DFT results

crystal  symmetry  system  theory  remark  result  observed
tetragonal Ni3PdZn4  I4/mmm  -  r²SCAN  -  calculated band-gap energy 0.00 eV  -
tetragonal ZnAlBS4  I-4  -  DD-r2SCANH with spin-orbit coupling  -  calculated band-gap energy 4.65 eV  -
tetragonal Ta2VW2C2  I4/mmm  -  GGA-PBEsol  -  G 148 GPa; modulus of elasticity in tension 382 GPa  -
cubic Zn3NF3  Pm-3m  -  r²SCAN  -  mean atomic volume 10.9 Å3/atom  -
hexagonal manganous sulfide (MnS)  P6_3/mmc  (20-23)-oriented surface  r²SCAN  -  E_surf 0.69 J/m²  -
cubic Na2Ca2Bi3  I2_13  -  r²SCAN  -  red-green coordinate a* minus yellow-blue coordinate b* 28  -
tetragonal germanium(IV) oxide  -  -  AMSET (r2SCAN's bands fitted to HSE06's, with spin-orbit coupling)  -  fraction of electron scattering due to polar phonons in the pure crystal at 300 K 88 %; AMSET n-type PF_best/PF_worst at 300 K and the optimal doping for the best axis 1.2; maximum n-type power factor along the best axis at 300 K (AMSET) 5.3 μW/(cm K²); n-type electrical conductivity from AMSET at a carrier density of 10¹⁹ cm⁻³ and T = 300 K 307 S/cm; AMSET carrier mobility at an n-type doping level of 10¹⁹ cm⁻³ and T = 300 K 192 cm²/Vs  -
FeCrO3  Pna21  -  Boltzmann equation in the hybrid HSE06  without scattering by spins  max-to-min anisotropy ratio of the phonon thermal conductivity at 300 K from HSE06 BTE calculations 1.82; lattice contribution to the thermal conductivity at 300 K, minimized over direction (Boltzmann equation, HSE06 hybrid functional) 7.21 W/(m·K); HSE06 lattice thermal conductivity κ_lat at 300 K, averaged over x, y and z 10.5 W/(m·K)  -
Ac3AsSe2  Immm  -  r2SCAN+rVV10  -  magnetic moment per atom 0.00 μB/atom  -
RaCu  P63/mmc  -  r²SCAN  -  ΔHf 0.03 eV per atom  -
triclinic copper(II) metavanadate (CuV2O6)  P-1  -  r2SCAN+U, with HSE06's ε∞  -  low-frequency dielectric constant 11.6  -
tetragonal ThNi2Si2  I4/mmm  -  r²SCAN  -  mean atomic volume 15.8 Å3/atom  volume 15.87 Å³/atom (diffraction)